{"formula": "Al2O3 (aluminum oxide)", "sg": "P63/mmc", "measured": "Al2O3 (R-3c): volume = 8.47 Å³/atom (300 K, diffraction)", "xc": "r2SCAN+D3(BJ)", "volume [Å³ per atom]": 9.0}
{"formula": "Mn2CSb", "sg": "P63/mmc", "xc": "r²SCAN", "density [g/cm³]": 7.360, "mean distance to the nearest neighbour [Å]": 2.256, "lattice constant a [Å]": 3.145, "lattice constant c [Å]": 12.84, "mean distance from the Mn site to its 3 nearest neighbours [Å]": 2.034}
{"formula": "BaSnF6 (barium tin fluoride)", "sg": "R-3m", "xc": "DSH", "calculated band gap [eV]": 11.18}
{"formula": "Mn3FeNi2 intermetallic", "sg": "P4/mmm", "case": "under biaxial strain of +1.5% in the (110) plane", "xc": "SevenNet-l3i5 (machine-learned potential)", "remark": "without LO-TO splitting", "highest zone-center phonon [cm⁻¹]": 280}